{"formula": "NaLi2PS4", "sg": "I-4, No. 82", "case": "Te at the S position, site fraction 1/16", "xc": "PBE", "lattice constant a [Å]": 5.735, "lattice constant c [Å]": 11.06, "mean distance from the doped site to its nearest neighbour [Å]": 2.456, "change in volume per atom [%]": 2.449}
{"formula": "LiZnN", "sg": "F-43m", "case": "Hg substituting for Li, 1 in 16", "xc": "PBE", "lattice constant a [Å]": 5.002, "mean distance from the doped site to its 4 nearest neighbours [Å]": 2.411, "change in volume per atom [%]": 4.745}
{"formula": "MgNSe3", "sg": "R-3, No. 148", "case": "O at the N position, 25% O-doped", "xc": "PBE+D3(BJ)", "lattice constant a [Å]": 5.919, "lattice constant c [Å]": 19.79, "mean distance from the doped site to its 3 nearest neighbours [Å]": 2.033, "change in volume per atom [%]": 1.488}
{"formula": "TiMoN2", "sg": "P-6, No. 174", "case": "Hf at the Ti position (site 1 of 3), 11.1% Hf-doped", "xc": "PBEsol", "lattice constant a [Å]": 5.079, "lattice constant c [Å]": 5.562, "mean distance from the doped site to its 6 nearest neighbours [Å]": 2.142, "change in volume per atom [%]": 1.372}
{"formula": "Ni", "sg": "Fm-3m", "case": "Pd substituting for Ni, 1 in 27", "xc": "PBE", "lattice constant a [Å]": 3.538, "mean distance from the doped site to its 12 nearest neighbours [Å]": 2.540, "change in volume per atom [%]": 1.752}
{"formula": "Ti5Te4", "sg": "I4/m", "xc": "PBEsol", "lattice constant a [Å]": 10.08, "lattice constant c [Å]": 3.659, "experimental value": "a = 10.164, c = 3.772 Å (tetragonal)"}
{"formula": "zinc-blende AlAs", "sg": "F-43m, No. 216", "case": "Te at the As position, site fraction 1/16", "xc": "PBEsol", "lattice constant a [Å]": 5.704, "mean distance from the doped site to its 4 nearest neighbours [Å]": 2.717, "change in volume per atom [%]": 1.173}
{"formula": "Li2TiWO6", "sg": "R3, No. 146", "case": "vanadium at the W position, site fraction 1/4", "xc": "PBE", "lattice constant a [Å]": 5.100, "lattice constant c [Å]": 13.70, "mean distance from the doped site to its 6 nearest neighbours [Å]": 1.933, "change in volume per atom [%]": -0.528}
{"formula": "LiF", "sg": "Fm-3m", "case": "O substituting for F, 1 in 16", "xc": "PBEsol", "lattice constant a [Å]": 4.014, "mean distance from the doped site to its 6 nearest neighbours [Å]": 2.027, "change in volume per atom [%]": 0.855}
{"formula": "Na2CdPb", "sg": "F-43m, No. 216", "xc": "PBE", "lattice constant a [Å]": 7.519, "density [g/cm³]": 5.713, "mean distance to the nearest neighbour [Å]": 3.256, "shortest distance between two atoms [Å]": 3.256, "experimental value": "a = 7.39 Å (diffraction)"}
{"formula": "Au5Sb", "sg": "R32, No. 155", "case": "Si at the Sb position, site fraction 1/4", "xc": "PBEsol", "lattice constant a [Å]": 5.122, "lattice constant c [Å]": 14.08, "mean distance from the doped site to its 12 nearest neighbours [Å]": 2.889, "change in volume per atom [%]": -0.982}
{"formula": "K4Pb2P2BrCl", "sg": "Immm, No. 71", "xc": "PBE", "lattice constant a [Å]": 6.646, "lattice constant b [Å]": 10.20, "mean distance from Cl to its 6 nearest neighbours [Å]": 3.147, "mean distance from Br to its 6 nearest neighbours [Å]": 3.279}
{"formula": "Zr3Si2", "sg": "P4/mbm, No. 127", "xc": "PBE", "lattice constant a [Å]": 7.111, "lattice constant c [Å]": 3.696, "density [g/cm³]": 5.861, "mean distance to the nearest neighbour [Å]": 2.652, "shortest distance between two atoms [Å]": 2.464, "experimental value": "a = 7.082, c = 3.714 Å (U3Si2 type), density 5.88 g/cm³ (U3Si2 type)"}
{"formula": "Hf2ZrS3Se3", "sg": "Cm", "xc": "PBE+D3(BJ)", "lattice constant a [Å]": 13.49, "lattice constant b [Å]": 3.671, "lattice constant c [Å]": 8.639, "density [g/cm³]": 6.268, "mean distance to the nearest neighbour [Å]": 2.582, "β of the conventional cell [°]": 104.7}
{"formula": "cristobalite-type BAsO4", "xc": "PBEsol", "lattice constant a [Å]": 4.523, "lattice constant c [Å]": 6.809, "density [g/cm³]": 3.570, "mean distance to the nearest neighbour [Å]": 1.513, "shortest distance between two atoms [Å]": 1.473, "experimental value": "a = 4.468, c = 6.81 Å (H0_7), density 3.64 g/cm³ (tetragonal, 298 K)"}
{"formula": "AgCuGa2Se4", "sg": "I-4, No. 82", "case": "Cd at the Ag position, site fraction 1/4", "xc": "PBE", "lattice constant a [Å]": 5.870, "lattice constant c [Å]": 11.47, "mean distance from the doped site to its 4 nearest neighbours [Å]": 2.681, "change in volume per atom [%]": 1.654}
{"formula": "CdSnP2 chalcopyrite", "xc": "r2SCAN", "lattice constant a [Å]": 5.933, "lattice constant c [Å]": 11.60, "density [g/cm³]": 4.769, "mean distance to the nearest neighbour [Å]": 2.536, "shortest distance between two atoms [Å]": 2.522, "experimental value": "a = 5.9, c = 11.52 Å, density 4.86 g/cm³ (chalcopyrite, from lattice constants)"}
{"formula": "La5YO9", "sg": "R3", "xc": "PBE", "lattice constant a [Å]": 6.748, "lattice constant c [Å]": 18.41}
{"formula": "Sc3AlN4", "sg": "Pmmm", "xc": "PBE", "lattice constant a [Å]": 3.119, "lattice constant b [Å]": 4.468, "lattice constant c [Å]": 6.229, "density [g/cm³]": 4.168, "mean distance to the nearest neighbour [Å]": 2.176, "mean distance from Sc to its 6 nearest neighbours [Å]": 2.230}
{"formula": "VTaGeSi3", "sg": "P4mm, No. 99", "xc": "PBEsol", "lattice constant a [Å]": 3.221, "lattice constant c [Å]": 8.048, "density [g/cm³]": 7.731, "mean distance to the nearest neighbour [Å]": 2.595, "mean distance from V to its 10 nearest neighbours [Å]": 2.615}
{"formula": "PtNiSi2", "case": "(010)-oriented film, roughly 12 angstroms thick, using the ordered phase's crystallographic axes", "xc": "PBEsol", "lattice constant a [Å]": 3.449, "lattice constant b [Å]": 5.345, "mean distance to the nearest neighbour [Å]": 2.312, "height between the outermost atoms [Å]": 10.25}
{"formula": "Ag2AlGaTe4", "sg": "I-4, No. 82", "xc": "PBE", "lattice constant a [Å]": 6.394, "lattice constant c [Å]": 12.28}
{"formula": "BaSr2Ti3O9", "sg": "P-3m1, No. 164", "xc": "PBE", "lattice constant a [Å]": 5.615, "lattice constant c [Å]": 6.870}
{"formula": "gamma-MoC", "case": "Mn at the Mo position, site fraction 1/18", "xc": "PBEsol", "lattice constant a [Å]": 2.882, "lattice constant c [Å]": 2.794, "mean distance from the doped site to its 6 nearest neighbours [Å]": 2.127, "change in volume per atom [%]": -1.152}